Crystal	Space group	Case	observed	Functional	Remark	Result
wolframite-type MnMoO4	-	-	-	r2SCAN+U	-	calculated E_g 1.80 eV
ThRh5As2	Immm, #71	neutral Th vacancy defect, Th-rich	-	r²SCAN	-	defect formation enthalpy ΔH_f 5.47 eV
Y8C3O2	C2/m, #12	-	-	r²SCAN	-	modulus of rigidity (G) 54 GPa; modulus of elasticity 134 GPa
Hf2TiO6	P42/mnm, #136	-	-	HSE	-	ΔE_f -3.44 eV/atom
Cu5Si2S7	Cc, #9	-	-	r²SCAN	-	modulus of rigidity (G) 35 GPa; modulus of elasticity 93 GPa
hexagonal CdTe	-	-	CdTe (P63mc): band gap = 1.47 eV (film, UV-Vis absorption)	G0W0@r2SCAN	-	calculated G0W0 band gap 1.86 eV
UCoNi	Imma	(101) surface	-	r²SCAN	-	carbon adsorption energy calculated with the r²SCAN functional 1.655 eV
FeGa8(BF3)(BF4)7	P1	(1-11) surface	-	r²SCAN	perhaps lowered by a distortion	surface energy γ 0.15 J/m2
Zn2GaPN4	Pmn21, #31	-	-	r2SCAN+rVV10	-	crystallographic density D_x 5.65 g/cc; energy above the convex hull of competing phases 24 meV atom⁻¹; cohesive energy (E_coh) 4.27 eV/atom
witherite (BaCO3)	Pnma	-	-	an estimate of Ce³⁺'s light (r2SCAN+U ΔSCF and a learned potential's force constants, scaled to measurement)	-	estimated Ce³⁺ 5d→4f emission energy 3.36 eV
YAgTe2	C2/m, #12	-	-	r2SCAN+rVV10	-	K_0 38 GPa
Y5Se6	C2/m, #12	-	-	r²SCAN	-	K_0 66 GPa
CsPrHgSe3	Cmcm	-	-	r2SCAN+rVV10	-	modulus of rigidity (G) 16 GPa; modulus of elasticity 40 GPa
Ti4AlGe7	I-4m2	-	-	GGA-PBEsol	-	V/N 15.6 A^3/atom
K2(N3)Br(102) slab	P4/mbm, #127	-	-	r²SCAN	-	surface energy γ 0.23 J/m2
Ba7SrTi8O24	I4mm, #107	Bi-for-Ti substitution	-	the study of a defect (r2SCAN, against HSE06's band edges)	-	defect formation energy (DFE) with E_F at the center of the band gap, under defect-favoring growth conditions 0.81 eV
Bi4Te3Se3	R3m	Ru on Bi's site	-	the study of a defect in HSE06 (in r2SCAN+rVV10's lattice)	-	HSE06 donor ionization energy 0.65 eV; HSE06 defect acceptor level above the VBM 0.39 eV; HSE06 ionization energy of the deepest defect level, measured from the nearer band edge 0.26 eV
In5As3Se3	Pmm2	-	-	the study of doping limits (r2SCAN+rVV10, against HSE06's band edges)	-	n-type dopability limit below the conduction-band minimum (CBM) -0.43 eV; p-type doping limit relative to the valence band maximum 0.46 eV; larger of the n-type and p-type doping limits 0.46 eV
SrNd2BeO5	Pna21, #33	-	-	r²SCAN	-	K_0 148 GPa
Y16CoW7O48	P1, #1	-	-	r2SCAN0	-	ΔE_f -3.18 eV/atom
CaZnPb(10-11) slab	P63/mmc, #194	-	-	r²SCAN	perhaps lowered by a distortion	surface energy γ 0.65 J/m2
Nb5Be2Sb	I4/mcm, #140	-	-	r2SCAN+rVV10	-	modulus of rigidity (G) 101 GPa; modulus of elasticity 255 GPa
Pt2Cu	P-3m1, #164	-	-	r²SCAN	-	crystallographic density D_x 17.70 g/cc; energy above the convex hull of competing phases 33 meV atom⁻¹; cohesive energy (E_coh) 5.19 eV/atom; density of states at the Fermi energy 0.98 per eV per atom
MnP-type RhSb	-	-	-	r²SCAN	-	ΔE_f -0.52 eV/atom